When a 2D form of ordered SnS$_{0.75}$Se$_{0.25}$ (both in-plane lattice constants changed by +0.75%) is calculated with DFT (PBEsol), the calculated band gap is 0.85 eV.

We ran PET-MAD-S 1.6 (machine-learned potential) on hexagonal CuF in P6$_{3}$/mmc and found that its atomic volume is 13.5 Å^3/atom.

When Ta3NbC4 in Cmmm is calculated with MACE-MPA-0 (machine-learned potential), the atomic volume is 11.3 Å^3/atom.

We ran DFT (PBE) on pre-perovskite PbTiO$_{3}$ (-0.75% biaxial strain parallel to (001)) and found that its harmonic mean of the directional hole effective masses is 1.228 m0, its total energy per atom referenced to zero strain is 0.618 meV atom⁻¹ and its direction-averaged in-plane stress σ$_{ip}$ (positive for tension) is -0.592 GPa.

We ran DFT (PBE) on orthorhombic BaPbTi$_{2}$O$_{6}$ in Imm2 (-0.5% biaxial strain parallel to (001)) and found that its atomic volume is 13.2 Å^3/atom.

We ran r2SCAN meta-GGA on trigonal GeTiO$_{4}$ in P312 (-1% biaxial strain parallel to (0001)) (remark: doubtful) and found that its harmonic mean of the directional hole effective masses is 2.562 m0.

We ran PET-OMat-S (machine-learned potential) on tetragonal TlGaSb$_{2}$ in P4/mmm (remark: doubtful: it relaxed to a cell whose proportions differ from the given one's by over 8%) and found that its single-crystal elastic constant C11 is 56.31 GPa, its single-crystal elastic constant C12 is 61.25 GPa, its single-crystal elastic constant C13 is 19.67 GPa, its single-crystal elastic constant C33 is 50.92 GPa and its single-crystal elastic constant C44 is 9.37 GPa.

When ω-Ti is calculated with DFT (PBE), the density of states within about 0.2 eV of the Fermi energy is 0.935 states/eV per atom and the mean Fermi velocity ⟨v$_{F}$⟩ is 2.361 10⁵ m/s.

We ran HSE06@PBE on a 2D form of AlIn$_{4}$GaTe$_{6}$ and found that its calculated band gap is 2.00 eV.

Experimentally, ZnSnO3 (R-3) has a = 5.284, c = 14.091 Å (powder, X-ray diffraction). When ilmenite ZnSnO$_{3}$ is calculated with DFT (PBEsol), the a is 5.315 angstrom, the c-axis lattice parameter is 14.04 angstrom, the crystal density is 6.731 g cm⁻³, the average nearest-neighbour interatomic distance is 2.033 angstrom, the shortest Zn–X distance (X in the first shell) is 2.029 angstrom and the distance from zinc to the furthest atom in its first coordination sphere is 2.284 angstrom.

We ran PET-OMAD-S (machine-learned potential) on a 2D form of ordered Sn$_{0.5}$Ge$_{0.5}$Bi$_{2}$Te$_{4}$ (uniaxial ΔL/L$_{0}$ = +2% along the in-plane direction orthogonal to a shortest lattice vector) and found that its total energy per atom referenced to zero strain is 1.415 meV atom⁻¹ and its σ$_{2D}$ (uniaxial, tensile positive) is 0.971 N/m.

When orthorhombic TaSbO$_{5}$ in Cmcm (at p = 6 GPa) is calculated with PET-MAD-S 1.6 (machine-learned potential), the atomic volume is 16.8 Å^3/atom.

We ran DFT-LDA on monoclinic FeCoSn$_{2}$ in P2/m and found that its magnetization M is 0.33 μB/atom.

We ran PET-MAD-S 1.6 (machine-learned potential) on orthorhombic Nb$_{3}$WO$_{8}$ in Cmmm (at p = 6 GPa) and found that its atomic volume is 11.3 Å^3/atom.

We ran DFT-LDA on stannite Cu$_{2}$ZnSnS$_{4}$ (remark: doubtful: the gap is so narrow that the bands may be crossed or inverted) and found that its calculated band gap is 0.14 eV.

We ran PET-OMat-S (machine-learned potential) on trigonal Nb$_{3}$MoS$_{7}$Se in P3m1 (remark: doubtful: it includes the strain energy of another functional's geometry) and found that its heat of formation is -0.93 eV/atom.

When trigonal Ti$_{2}$MoN$_{3}$ in P$\bar{3}$m1 is calculated with SevenNet-0 (machine-learned potential), the Hill shear modulus is 90.96 GPa, the VRH Young's modulus is 247.2 GPa, the single-crystal elastic constant C11 is 406.9 GPa, the single-crystal elastic constant C12 is 211.0 GPa, the single-crystal elastic constant C13 is 249.6 GPa and the single-crystal elastic constant C33 is 390.2 GPa.

When In2Ga6Se5S3 in P3m1 (-2.25% biaxial strain in the (0001) plane, other dimensions held) is calculated with HSE06@PBE, the calculated band gap is 1.77 eV.

We ran optB88-vdW on monoclinic ordered Sn$_{0.5}$Si$_{0.5}$O$_{2}$ in C2 (at p = 4 GPa) (remark: doubtful) and found that its harmonic mean of the directional hole effective masses is 3.408 m0.

When monoclinic ordered Hf$_{0.25}$Ti$_{0.75}$O$_{2}$ in Cm is calculated with GFN1-xTB (tight binding) (remark: doubtful), the m$_{e}$* is 2.99 m0.

As measured, unstrained PbS (Fm-3m) has a Young's modulus of 70.2 GPa (300 K, from measured sound speeds, ultrasonic pulse-echo) and a C44 of 25 GPa (single crystal). As measured, unstrained PbS (galena, Fm-3m) has a shear modulus of 31.9 GPa (298 K, Voigt-Reuss-Hill average) and a C12 of 28.9 GPa (298 K). As measured, unstrained PbS (rock salt, Fm-3m) has a C11 of 127 GPa (300 K). When PbS in Fm-3m (on the lattice of PbSe) is calculated with DFT (PBE), the Hill shear modulus is 24.11 GPa, the VRH Young's modulus is 58.03 GPa, the single-crystal elastic constant C11 is 73.43 GPa, the single-crystal elastic constant C12 is 12.25 GPa and the single-crystal elastic constant C44 is 20.54 GPa.

Measurements on unstrained Si3N4 (P31c) find an optical gap of 5.6 eV (powder, diffuse reflectance edge). We ran DFT (PBEsol) on α-Si3N4 in P31c (+1.5% biaxial strain in the (0001) plane) and found that its calculated band gap is 4.25 eV.

When orthorhombic Ti$_{2}$Hf$_{3}$Nb$_{2}$C$_{7}$ in Imm2 (at p = 20 GPa) is calculated with DFT (PBE), the density of states within about 0.4 eV of the Fermi energy is 0.233 states/eV per atom.

When monoclinic Sc$_{2}$Ga$_{2}$Al$_{3}$N$_{7}$ in Cm is calculated with DFT (PBEsol), the atomic volume is 9.5 Å^3/atom.